| crystal | space group | theory | remark | result | experiment |
|---|---|---|---|---|---|
| TiOF2 | P4mm | r2SCAN+rVV10 | - | formation enthalpy -3.50 eV/atom | - |
| PPd5Y | P4/mmm | GGA-PBEsol | - | formation enthalpy -0.79 eV/atom | - |
| BaSn2Zn2 | P4/nmm | r²SCAN | - | V/N 25.6 Å^3/atom | volume = 24.92 Å³/atom (diffraction) |
| AsZr | Fm-3m | r²SCAN | - | phonon-limited resistivity at 300 K along the most conductive direction (r2SCAN) 41.07 micro-ohm cm; resistivity ratio of the least conductive to the most conductive direction at the r2SCAN level 1; electrical resistivity due to phonon scattering at 77 K, calculated with Ziman's formula and the r2SCAN functional 8.13 micro-ohm cm; r2SCAN relative temperature coefficient of the electron-phonon resistivity, d(ln ρ)/dT, at 300 K 0.348 % per K; electron transport lifetime τ_tr at 300 K (Drude model, r2SCAN) 3.2 fs; ħω_p (r²SCAN) 6.12 eV | - |
| B2RaS4 | P4/n | HSE | - | calculated min. direct gap 4.06 eV | - |
| AgHg2ITe2 | Imm2 | r2SCAN with spin-orbit coupling | - | CBM Rashba splitting parameter calculated with r²SCAN 1.07 eV Å; proportion of conduction band edge spin polarization along one axis, r2SCAN meta-GGA 59 %; overall weight of one spin axis in the CB-edge spin texture with the r2SCAN meta-GGA 59 %; valley splitting Δ_v of the valence band edge at the r²SCAN level 0.000 meV | - |
| HgIn2S4 | I-4 | G0W0 with spin-orbit coupling | - | calculated band gap 2.35 eV | HgIn2S4 (Fd-3m): band gap = 1.67 eV (10 K, optical transmission) |
| WMoO6 | P4mm | r2SCAN+D4, averaged at 300 K | - | avg. m_h* 1.66 mₑ | - |
| MgBeS2 | I-42d | LDA | - | TDDFT absorption depth at 30.4 nm 371.0 nm; TDDFT absorption depth at 58.4 nm 24.4 nm; reflectance at a wavelength of 30.4 nm from time-dependent density functional theory 0.16 %; reflectance at a wavelength of 58.4 nm from time-dependent density functional theory 6.8 %; optical penetration depth at 30.4 nm divided by that at 58.4 nm 15.2 | - |
| KAlTiO4 | I-4 | G0W0@r2SCAN | - | min. E_g^dir (G0W0, r2SCAN start) 7.31 eV; direct QP gap minus fundamental QP gap (G_0W_0 from r2SCAN) 0.00 eV | - |
| B12O36P4Th4 | P-1 | r²SCAN | - | magnetization M 0.00 μ_B/atom | - |
| half-Heusler NiSbY | - | r2SCAN+rVV10, averaged at 300 K | - | avg. m_h* 0.32 mₑ | - |
| F4K2Mg | I4/mmm | r²SCAN | - | V/N 14.7 Å^3/atom | - |
| BrCaPSn | R3m | r2SCAN+rVV10 | - | V/N 28.3 Å^3/atom | - |
| BrIZr | Pnma | r2SCAN, averaged at 300 K | - | avg. m_h* 0.99 mₑ | - |
| SrCu2Sn2 | C2/m | r²SCAN | - | V/N 22.3 Å^3/atom | - |
| K2Ni3Te4 | Fmmm | r²SCAN | - | r2SCAN high-frequency relative permittivity 9.97 | - |
| Sc4O4(OH)3F | Cm | r²SCAN | - | formation enthalpy -3.04 eV/atom | - |
| IrSbTh | Pnma | r²SCAN | - | V/N 22.9 Å^3/atom | - |
| AuLi3Sn | R3m | r2SCAN+rVV10 | - | formation enthalpy -0.42 eV/atom | - |
| Cl6Cs2NaSb double perovskite | Fm-3m | r2SCAN+rVV10 | - | magnetization M 0.00 μ_B/atom | - |
| β-tin-type InSb | - | GGA-PBEsol | - | ω_ln 5.9 meV; intrinsic London penetration depth 35 nm; clean-limit coherence length 192 nm; superconducting gap variation over the Fermi surface 110 %; λ⟨ω²⟩ 68 meV²; defect-free depairing current density j_dp 43 MA/cm² | - |
| O3Y2 | Pbcn | r²SCAN | - | G-modulus 72 GPa; elastic modulus (E) 187 GPa | O3Y2 (Ia-3): shear modulus = 65 GPa, Young's modulus = 175 GPa (298 K) |
| AcBr3 | P63/m | r2SCAN+rVV10 | - | maximum zone-center phonon frequency without the nonanalytic correction 155 cm⁻¹; wavenumber of the most intense Raman band in the 120–400 cm⁻¹ region 126 cm⁻¹; differential Raman cross-section per unit volume of the most intense peak between 120 and 400 cm⁻¹ 95.8 10⁻⁹ per cm and steradian; combined scattering efficiency of all Raman peaks from 120 to 400 cm⁻¹ (longitudinal optical phonons omitted) 148.7 10⁻⁹ per cm and steradian; integrated intensity of the strongest Raman peak between 120 and 400 cm⁻¹ relative to the whole spectrum 36 % | - |
| Ca5O2Sb2 | Pbam | r²SCAN | - | V/N 23.3 Å^3/atom | - |
| Sn4Sb3 | C2/m | r2SCAN+rVV10 | - | crystal density 6.94 g/cm3; energy above the convex hull of competing phases 27 meV/atom; crystal binding energy relative to isolated atoms 3.16 eV/atom; DOS at E_F 0.43 per eV per atom | - |
| half-Heusler CuMgSb | - | r²SCAN | - | flat-surface solar absorptance 57 %; −Re(ε)/Im(ε) at a wavelength of 250 nm 0.84; R at 250 nm 61 %; daylight transmittance at a film thickness of 10 nm 24 % | - |
| FeAsS | P21 | r²SCAN | - | clamped-ion dielectric permittivity ε(∞) 19.75; lowest optical phonon frequency 149 cm⁻¹; highest zone-centre vibrational frequency including the LO shift 462 cm⁻¹; greatest of the three principal refractive indices 4.48; average Fe BEC -4.89 e | - |
| O13V4W | Pm | r²SCAN | - | formation enthalpy -2.42 eV/atom | - |
| ordered NaAsSe0.5S1.5 | P1 | HSE | - | calculated min. direct gap 2.24 eV | - |
| Na3O6SbZn2 | C2/m | r²SCAN | - | harmonic vibrational heat capacity per unit volume at 298 K calculated with r2SCAN 3.03 MJ/(m³·K) | - |
| KO8P2Sb | R-3 | r2SCAN with independent particles and HSE06's gap, where absorption reaches 1 per μm | by direct transitions alone, 0.34 eV above the indirect gap | absorption onset (α = 1 μm⁻¹) 5.56 eV | - |